DFT results

L10 CoPt (P4/mmm); DFT-PBEsol; lattice parameter a 2.660 angstrom; c-axis length 3.663 angstrom [experimental value: a = 2.691, c = 3.684 Å (diffraction)]
CdHg₄Te₅ (I-4), Sb on the Te site (next to 4 Hg), 1 out of 15; DFT-r2SCAN; lattice parameter a 10.38 angstrom; c-axis length 6.548 angstrom; average distance from the dopant site to its 4 nearest neighbors 2.724 angstrom; volumetric strain based on volume per atom -0.681 %
Ba2IrCu (R3m); DFT-r2SCAN; lattice parameter a 4.389 angstrom; c-axis length 25.45 angstrom
Sr₂Rh₄ZnSn₃ (P-4m2); DFT-r2SCAN; lattice parameter a 4.480 angstrom; c-axis length 10.66 angstrom
MgLa₂Zn₃Ga₄ (C222); DFT-r2SCAN; lattice parameter a 6.122 angstrom; unit-cell parameter b 6.134 angstrom; c-axis length 10.79 angstrom
Ga₆Se₅S, Bi on the Se site (site 4 of 5) in a sheet, 1 out of 15; DFT-r2SCAN; lattice parameter a 3.746 angstrom; unit-cell parameter b 19.46 angstrom; separation of the outermost nuclei along the surface normal 5.347 angstrom; average distance from the dopant site to its 3 nearest neighbors 2.744 angstrom; relative change in area per atom 0.211 %
HfTiZn₂ (P4/mmm), W on the Ti site, 1 out of 8; DFT-r2SCAN; lattice parameter a 3.198 angstrom; c-axis length 6.396 angstrom; average distance from the dopant site to its 8 nearest neighbors 2.738 angstrom; volumetric strain based on volume per atom -0.296 %
CdHgC₄N₄S₄ (I-4); DFT-r2SCAN; lattice parameter a 11.62 angstrom; c-axis length 4.240 angstrom [experimental value: a = 11.487 Å (X-ray diffraction)]
La₂AgZn₃Ga₄ (P-4m2); DFT-r2SCAN; lattice parameter a 4.343 angstrom; c-axis length 10.56 angstrom
Re₂SSe₃ (P-1); r2SCAN+D3(BJ); lattice parameter a 6.559 angstrom; unit-cell parameter b 6.615 angstrom; c-axis length 6.696 angstrom
Y₃PdAg₂ (P-3m1), Cd on the Pd site, 1 out of 6; DFT-r2SCAN; lattice parameter a 5.082 angstrom; c-axis length 6.233 angstrom; average distance from the dopant site to its 8 nearest neighbors 3.194 angstrom; volumetric strain based on volume per atom 1.153 %
VPd₂Au (R3m); DFT-r2SCAN; lattice parameter a 2.772 angstrom; c-axis length 27.34 angstrom; ρ_calc 12.62 g/cm3; mean nearest-neighbour distance 2.664 angstrom; min. internuclear distance 2.628 angstrom
Pd₂B (Pnnm), Ag on the Pd site, 1 out of 16; DFT-r2SCAN; lattice parameter a 4.651 angstrom; unit-cell parameter b 5.234 angstrom; c-axis length 3.158 angstrom; average distance from the dopant site to its 3 nearest neighbors 2.282 angstrom; volumetric strain based on volume per atom 1.012 %
SrSc2Te4 (P21/m), Bi substituting for Te (next to 3 Sc), 1 in 16; DFT-r2SCAN; lattice parameter a 4.269 angstrom; unit-cell parameter b 14.67 angstrom; c-axis length 7.306 angstrom; average distance from the dopant site to its 3 nearest neighbors 2.965 angstrom; volumetric strain based on volume per atom 0.102 %
TaNb₂ReS₈ (Imm2), Se on the S site (site 3 of 4), 1 out of 16; r2SCAN+D3(BJ); lattice parameter a 3.278 angstrom; unit-cell parameter b 24.26 angstrom; c-axis length 5.678 angstrom; average distance from the dopant site to its 3 nearest neighbors 2.599 angstrom; volumetric strain based on volume per atom 0.971 %
L12 NbRu₃, Al on the Nb site, 1 out of 8; DFT-r2SCAN; lattice parameter a 3.863 angstrom; average distance from the dopant site to its 12 nearest neighbors 2.693 angstrom; volumetric strain based on volume per atom -0.635 %